Within hybrid DFT (HSE06), Au₂RbCsO₄ (space group Amm2) (pressure: 1 GPa) is found to have a calculated minimum direct band gap of 3.804 eV.

Within HSE06+D3(BJ), MoTiS₂Te₂ (space group P3m1) is found to have a calculated minimum direct band gap of 0.943 eV.

V₂ZnO₆ (space group C2) (+3.6% [010]/[001] shear strain) was studied in DFT (PBEsol), where its calculated minimum direct band gap equals 2.604 eV. When unstrained V2ZnO6 (C2/m) is measured, the smallest direct gap is 2.6 eV (powder, diffuse reflectance).

Al₅C₃N (space group P6₃mc) (+3% biaxial (101̄0) strain at constant perpendicular cell length) was studied in hybrid DFT (HSE06), where its calculated minimum direct band gap equals 2.463 eV.

Within DFT (PBEsol), Ag₃PO₄ (space group P3̄m1) (+0.5% axial strain in the [112̄0] direction) (remark: doubtful: the gap is so narrow that the bands may be crossed or inverted) is found to have a calculated minimum direct band gap of 0.774 eV.

Within DFT (r2SCAN), Li3TaSSe3 (space group R3m) is found to have a calculated minimum direct band gap of 3.348 eV.

BiAuBa₂ (space group Fm3̄m) was studied in WC, where its calculated minimum direct band gap equals 0.760 eV.

TiAl₂MgO₆ (space group R3) (-2.4% axial strain in the [0001] direction) was studied in DD-RSH-CAM, where its calculated minimum direct band gap equals 7.159 eV.

Al₃AsSb₂ (space group P3m1) (ε_biax = -1.6% in the (0001) plane) was studied in DFT-LDA, where its calculated minimum direct band gap equals 0.539 eV.

Within GW (G₀W₀@r2SCAN), rutile GeO₂ (space group P4₂/mnm) (+1.6% axial strain in the [001] direction) is found to have a calculated minimum direct band gap of 3.982 eV. When unstrained GeO2 (rutile, P42/mnm) is measured, the band gap is 4.68 eV (10 K, optical absorption).

Within hybrid DFT (HSE06), YNbN2 (space group P63/mmc) (+3% biaxial strain in the (0001) plane) is found to have a calculated minimum direct band gap of 0.831 eV, an elastic strain energy of 36.07 meV/atom and a mean in-plane stress σ∥ (positive = tensile) of 15.34 GPa.

Within DFT (PBEsol), CdYCsCl₆ (space group P312) is found to have a calculated minimum direct band gap of 4.147 eV.

Zn₂Cd₄SeS₃Te₂ (space group C2) (ε_biax = -1.5% in the (001) plane) was studied in LAK, where its calculated minimum direct band gap equals 1.380 eV.

KB₃S₅ (space group P1) (+1.2% axial strain in the [010] direction) was studied in DD-PBE0, where its calculated minimum direct band gap equals 4.453 eV.

In₆PAs₅ (space group P4̄m2) was studied in r2SCAN0, where its calculated minimum direct band gap equals 1.337 eV.

KCl₂ (space group I4/mmm) was studied in RS-DDH+SOC, where its calculated minimum direct band gap equals 5.077 eV.

SiTe (space group Cmc2₁) (-3% biaxial (010) strain at constant perpendicular cell length) was studied in MN12-SX, where its calculated minimum direct band gap equals 1.182 eV.

ZnSnSeTe (space group P6₃mc) was studied in vdW-DF, where its calculated minimum direct band gap equals 0.533 eV.

Cs3As2Cl9 (space group P-3m1) was studied in DD-r2SCANH, where its calculated minimum direct band gap equals 4.436 eV.

Cd3ZnSTe3 (space group R3m) (-3% biaxial strain in the (11-20) plane) was studied in hybrid DFT (HSE06), where its calculated minimum direct band gap equals 1.145 eV, its elastic strain energy equals 13.88 meV/atom and its mean in-plane stress σ∥ (positive = tensile) equals -2.379 GPa.

Within DFT-LDA, Sb₂S₂Se (space group R3̄m) (pressure: 1 GPa) is found to have a calculated minimum direct band gap of 0.386 eV. When Sb2S2Se (alloy, Pnma) is measured, the band gap is 1.42 eV (film, optical transmission).

HgCdZn₂S₃Se (space group Pm) was studied in SCAN0, where its calculated minimum direct band gap equals 2.373 eV.

Within hybrid DFT (HSE06), Hf₃Si₅C₈ (space group P3m1) (in the Ti₃Si₅C₈ lattice) is found to have a calculated minimum direct band gap of 1.206 eV.

Si₆GeC₅ (space group P31m) (+4.5% [11̄00]/[0001] shear strain) was studied in DFT (PBEsol), where its calculated minimum direct band gap equals 1.304 eV.

Zn₂HgCdS₄ (space group R3m) (-4.5% axial strain in the [112̄0] direction) was studied in r2SCAN+D3(BJ), where its calculated minimum direct band gap equals 0.916 eV.

Within TM, Ge3Si2C3 (space group Fmm2) (remark: doubtful: the cell isn't fully relaxed) is found to have a calculated minimum direct band gap of 0.437 eV.

Within hybrid DFT (HSE06), B4PAsSb2 (space group Pmm2) (at 3 GPa) is found to have a calculated minimum direct band gap of 0.903 eV.

B20 RuGe (space group P2₁3) was studied in DFT (r2SCAN), where its calculated minimum direct band gap equals 0.300 eV. Experimentally, RuGe (P213) has a band gap of 0.15 eV (B20 cubic, ceramic, electrical resistivity).

Mg2Zn5S5Te2 (space group R3m) was studied in r2SCANh+SOC, where its calculated minimum direct band gap equals 1.027 eV.

Within hybrid DFT (HSE06), Li3AgI4 (space group I-42m) is found to have a calculated minimum direct band gap of 4.466 eV.

Within sX-LDA, MgSeO4 (space group Cmcm) (on the lattice of MgMoO4) is found to have a calculated minimum direct band gap of 4.973 eV.

HgSn₄SeTe₄ (space group R3m) was studied in HSE12 (remark: doubtful), where its calculated minimum direct band gap equals 0.865 eV.